Computed values

monoclinic Ga2O3 by an optimally tuned hybrid with spin-orbit coupling => calculated band-gap energy 5.2 eV; vs measured: band gap 4.85 eV (beta, monoclinic)
M'-YTaO4 in P2/c, W at the Ta position by the study of a defect in DD-RSH-CAM (with r2SCAN's lattice and size correction) => defect acceptor level above the VBM (DD-RSH-CAM) 5.19 eV
orthorhombic HgBe2S3 in Fdd2 by G0W0 with spin-orbit coupling => calculated band-gap energy 3.6 eV
tetragonal Mn7Fe in P4/mmm by r2SCAN (remark: 61% if the elements aren't told apart) => percentage of total facet area from the dominant form in the equilibrium morphology 39 %
hexagonal LiYGa4 in P-6m2 by r2SCAN+rVV10 => average surface energy γ_avg of the Wulff particle 1.25 J m⁻², percentage of total facet area from the dominant form in the equilibrium morphology 34 %, Wulff shape flatness 1.269, Wulff shape elongation 1, equilibrium morphology sphericity 0.96, formation energy of a 5 nm nanoparticle -0.401 eV/atom
alpha-GeSe in Pnma by vdW-DF-cx => cell volume per atom 22 Å³/atom; vs measured: volume 22.91 Å³/atom (diffraction)
orthorhombic Mn2Pt5Zn(201) in Pbam by r2SCAN => surface energy γ 1.7 J m⁻²
monoclinic Ni3PdSn4 in P21/m by r2SCAN => calculated density 8.84 g/cm^3, decomposition energy (negative if stable) 13 meV atom⁻¹, cohesion energy 4.16 eV/atom, DOS at the Fermi level 0.47 per eV per atom